Calculated properties

[PBEsol0] Cu2CdSnTe4 [I-42m, #121], Pd dopant on a Cu site, sublattice concentration 1/8: largest spin moment on one atom = 0.505 μB
[DFT-LDA] ZrOTe [P213, #198]: formation energy = -2.22 eV per atom
[GGA-PBE] Ti2SiGe [Pmmm, #47], Al dopant on a Si site, doped with 25% aluminum: density of states within about 0.4 eV of the Fermi level = 0.659 states/eV per atom
[non-SCC DFTB+LJ (tight binding)] boron nitride [Fmm2, #42], 2D slab, 1 ML: calculated smallest direct gap = 3.939 eV [measured: BN (hexagonal (h-BN), P63/mmc): smallest direct gap 6.45 eV (film, doped, 300 K, photocurrent excitation spectroscopy)]
[PBE+D3(BJ)] α-vanadium pentoxide [Pmmn, #59], 2D slab, 1 ML: ionization potential = 8.80 eV
[GGA-PBE] alpha-quartz SiO2 [P3121]: volume = 13.4 Å³ per atom [measured: volume 12.58 Å³/atom (298 K, diffraction)]
[GGA-PBEsol] TaWMo, (100)-oriented film, thickness t ≈ 8 Å (ordered-cell indices), Nb substitution at the outermost Mo sites: mean distance to the nearest neighbour = 2.603 Å, height between the outermost atoms = 6.385 Å, distance from a replaced site to the nearest atom of the rest of the film = 2.606 Å
[rev-vdW-DF2] orthorhombic tin monosulfide [Pnma, #62] (remark: doubtful: the k-points may have missed a band edge, or a crossing of bands): calculated band gap = 0.90 eV [measured: band gap 1.15 eV (orthorhombic layered, 80 K, optical absorption)]
[HSE] ScIn3Te4 (100) surface [I-42m, #121], 12.4 Å slab: ionization potential = 5.19 eV
[GGA-PBE] R8 germanium: lattice constant a = 10.02 Å, lattice constant c = 5.971 Å, density = 5.577 g/cm³, mean distance to the nearest neighbour = 2.513 Å, shortest distance between two atoms other than H = 2.508 Å [measured: Ge (fcc, Fd-3m): density 5.32 g/cm³ (293 K)]
[DFT-LDA] ScZnInO4 [R3m], neutral Zn-on-In antisite, 28-atom cell, from the pure elements: formation energy = 2.85 eV
[HSE06@PBE] rhombohedral tungsten disulfide, 2D slab, N = 3 layers (remark: doubtful): ionization potential = 5.21 eV [measured: WS2 (R3m): ionisation energy 5.74 eV (film, 1 layer)]